With WC, we obtain for gamma-copper monobromide a theoretical smallest direct gap of 0.412 eV. Measurements on CuBr (F-43m) find a band gap of 3.07 eV (zincblende, 4 K, two-photon absorption).
Calculations on cubic SrTiO3 (space group Pm-3m) with GW (G0W0 from PBE) yield a theoretical smallest direct gap of 3.710 eV. Measurements on it find a smallest direct gap of 3.77 eV (cubic perovskite, single crystal, 300 K, spectroscopic ellipsometry).
With HSE03, we obtain for NbBiBr8 (space group C2/m, no. 12) a theoretical smallest direct gap of 0.680 eV.
Calculations on SnLiKN2 (space group P-4m2, no. 115) with GW (G0W0 from PBEsol) yield a theoretical smallest direct gap of 1.434 eV.
Calculations on ScY2AsN4 (space group Pmm2, no. 25) with DFT-PBEsol yield a theoretical smallest direct gap of 0.401 eV.
Calculations on HfZnO3 (space group R3c, no. 161) with DFT-PBE yield a theoretical smallest direct gap of 3.405 eV.
With DFT-PBEsol, we obtain for rock-salt rubidium chloride (space group Fm-3m, no. 225) (at 1 gigapascals) a theoretical smallest direct gap of 4.960 eV. Measurements on RbCl (NaCl type, Fm-3m) at ambient pressure find a band gap of 8.2 eV.
Calculations on a 2D form of ZrHf2S2Se4 (uniaxial strain of +1.5% in the sheet plane, transverse to the shortest primitive vector) with HSE06@PBE yield a theoretical smallest direct gap of 2.417 eV.
Calculations on Cd2ZnSe3 (space group I-4m2) (-1% biaxial strain in the (001) plane) with DFT-PBE yield a theoretical smallest direct gap of 0.594 eV. Experimentally, unstrained Cd2ZnSe3 (alloy, P63mc) has a band gap of 1.99 eV (295 K, photoluminescence).
With DFT-r2SCAN, we obtain for SnSi2C3 (space group Cm, no. 8) (under biaxial strain of +0.75% in the (001) plane) a theoretical smallest direct gap of 1.674 eV.
Calculations on Si3Ge3N8 (space group Pm) (+1% biaxial strain in the (001) plane, other dimensions held) with HSE06@PBE yield a theoretical smallest direct gap of 4.457 eV.
Calculations on BaZrSn2O7 (space group Imma) with HSE06@PBE yield a theoretical smallest direct gap of 3.934 eV.
Calculations on GaInAl2O6 (space group P-3m1, no. 164) (under uniaxial strain of +0.75% in the [0001] direction) with PBE0@PBE yield a theoretical smallest direct gap of 5.403 eV.
With RPBE, we obtain for t-zirconium oxide (under uniaxial strain of -2.4% in the [001] direction) a theoretical smallest direct gap of 3.897 eV. Measurements on ZrO2 (tetragonal, P42/nmc) find a smallest direct gap of 5.87 eV (film, nanostructure, 5 nm layers in Al2O3 nanolaminate, Al2O3 absorption subtracted, optical transmission and reflection).
With PBE+D3, we obtain for β-trisilicon tetranitride (P63/m before relaxation) a theoretical smallest direct gap of 4.455 eV. When Si3N4 (cubic spinel, Fd-3m) is measured, the band gap is 4.8 eV (powder, soft X-ray absorption and emission spectroscopy).
Calculations on AlGaAs2 (space group P3m1, no. 156) with HSE06@PBE yield a theoretical smallest direct gap of 1.639 eV.